First-principles data

r²SCAN+SOC predicts that mercury replacing zinc in ordered Hf0.5Ti0.5Zn (space group Fm-3m, No. 225) (1 in 16) has a density of electronic states g(E) within roughly 0.4 eV on either side of the Fermi level of 0.573 states/eV per atom.
r²SCAN predicts that Sc3RhGa2 (space group P4/mmm) has a cell length a of 3.310 Å and a lattice constant c of 9.833 Å.
HSE12s gives a (11-20) slab of Nb3TiC2P2 (space group P3m1, No. 156) (4.9 Å film) a calculated electronic band gap of 0.00 eV.
HSE06 gives a (10-10) slab of GaZr2 (space group P63/mmc, No. 194) (4.2 Å film) a density of electronic states g(E) within roughly 0.2 eV on either side of the Fermi level of 1.218 states/eV per atom.
WC predicts that Mg2Sn3O8 (space group C2/m) has a formation energy per atom of -2.04 eV atom⁻¹.
SOGGA gives a neutral gallium vacancy (site 5 of 5) in Ga5N4As (space group R3m, No. 160) (30-atom cell) a density of electronic states g(E) within roughly 0.4 eV on either side of the Fermi level of 0.179 states/eV per atom.
HSE06 predicts that nitrogen replacing sulfur in GdKS2 (space group R-3m, No. 166) (7.14% N) has a calculated widest DOS gap near the Fermi level EF of 2.511 eV, a calculated electronic gap between occupied and empty levels of 0.286 eV, a net magnetic moment of the simulation cell (spin only) of 48 μ_B and a maximum spin magnetic moment on a single atom of 6.865 μ_B. In experiments on GdKS2 (R-3m), the band gap is 3.76 eV (doped, band edge in photoluminescence excitation).
HSE06+D3(BJ) gives a neutral sulfur antisite on the tin site (next to 4 S and 2 Se) in ordered SnS0.75SeTe0.25 (space group Pm, No. 6) (24-atom cell) a calculated widest DOS gap near the Fermi level EF of 0.349 eV and a calculated electronic gap between occupied and empty levels of 0.349 eV.
PBEsol predicts that a (100) slab of AlNiScN (space group P4/nmm, No. 129) (6.6 Å film) has an electron work function of 3.68 eV.
HSE06 gives a (001) slab of Mo2WNbC2 (space group P21, No. 4) (12.1 Å film) a density of electronic states g(E) within roughly 0.2 eV on either side of the Fermi level of 0.479 states/eV per atom.
r²SCAN+SOC predicts that a neutral scandium antisite on the gallium site in Ga2Sc5Si (space group Fmmm, No. 69) (32-atom cell) has a density of electronic states g(E) within roughly 0.4 eV on either side of the Fermi level of 0.983 states/eV per atom.
PET-OMat-S (machine-learned potential) gives CoNb3Sb (space group P21/m, No. 11) a mean atomic volume of 18.0 Å³/atom.
r²SCAN predicts that a neutral copper antisite on the aluminum site in Al4InCuO8 (space group F-43m, No. 216) (56-atom cell) has an average outward relaxation of the first-neighbor shell around the defect of 0.180 Å and a maximum host-atom displacement of 0.210 Å.
r²SCAN predicts that a (100) slab of ordered ZnSe0.2Te0.8 (space group I-4m2, No. 119) (6.4 Å film) has an ionisation energy of 5.46 eV.
MS-PBEl predicts that Al3PdRh2Zr3 (space group P-62m, No. 189) has a density of electronic states g(E) within roughly 0.4 eV on either side of the Fermi level of 0.499 states/eV per atom.
rVV10 predicts that niobium replacing tantalum (site 2 of 2) in 6R-TaS2 (1 in 8) has a cell length a of 3.385 Å, a lattice constant c of 35.92 Å, an average nearest-neighbor distance at the 6-coordinate dopant site of 2.510 Å and a volume change per atom of -0.071 %.